First-principles data

crystal  symmetry  case  functional  remark  result  lab value
Sn6S5Se  No. 164  -  r2SCAN  without LO-TO splitting  top zone-centre optical mode 226 cm-1  -
lithium titanium fluoride (Li2TiF6)  No. 162  -  DD-r2SCANH  -  calculated smallest direct gap 10.02 eV  -
Ru-Co-Ni-Al compound RuCoNiAl3  No. 99  +2% isotropic strain within the (001) plane  r2SCAN+rVV10  -  electronic density of states near the Fermi level (within about 0.2 eV) 0.365 states/eV per atom; strain-induced change in total energy 10.49 meV atom⁻¹; avg. in-plane stress (+ = tension) 6.828 GPa  -
W-Rh compound WRh  No. 129  -  LDA  -  enthalpy of formation -0.06 eV/atom  -
Hf-Zr compound HfZr2  No. 191  -1.5% isotropic strain within the (0001) plane  HSE06  -  calculated energy band gap 0.00 eV  unstrained HfZr2 (phase not stated): band gap = 0 eV (a metal, no gap)
yttrium indium bismuth oxide (Y6InBiO2)  No. 225  +0.5% strain applied along the [110] axis  AM05  -  electronic density of states near the Fermi level (within about 0.2 eV) 0.917 states/eV per atom  -
Ta-W compound TaW5  No. 65  -  EAM (force field)  -  bulk elastic modulus 288 GPa  -
K5InO2S  P4/mmm  -  r2SCAN  -  wavenumber of the lowest-lying optical phonon at the Brillouin zone centre (negative if imaginary) -159.2 cm-1  -
Pt-Ni-Ga compound PtNi2Ga  No. 123  -  HISS  doubtful: it relaxed to a cell whose proportions differ from the given one's by over 8%; without LO-TO splitting  top zone-centre optical mode 235 cm-1  -
YLuNi2Sb2  P-4m2  -  r2SCAN+rVV10  -  calculated energy band gap 0.34 eV  -
D022 NbAl3  I4/mmm  -  HSEsol  -  electronic density of states near the Fermi level (within about 0.2 eV) 0.074 states/eV per atom  -
Cu2GaAlS2Se2  No. 5  -  r2SCAN  -  cell volume per atom 20.0 Å³ per atom  -
Ti-Au-In-Ga compound TiAuInGa  No. 47  -  r2SCAN+SOC  -  electronic density of states near the Fermi level (within about 0.4 eV) 0.487 states/eV per atom; excess enthalpy over a mechanical mixture of P4/mmm TiAuIn2 and P4/mmm TiAuGa2 27.43 meV atom⁻¹  -
CuPt-type InAlP2  -  at 1.5 gigapascals  PBEsol  -  calculated energy band gap 1.23 eV  In0.5Al0.5P (zincblende random alloy, F-43m): smallest direct gap = 2.6 eV (film, low-temperature optical absorption)
Ga2AlP2As  Imm2  +3% biaxial strain in the (010) plane  r2SCAN  -  calculated energy band gap 1.54 eV  -
scandium zinc germanide (ScZn2Ge)  No. 123  -  PET-MAD-S 1.6 (machine-learned potential)  -  cell volume per atom 16.4 Å³ per atom  -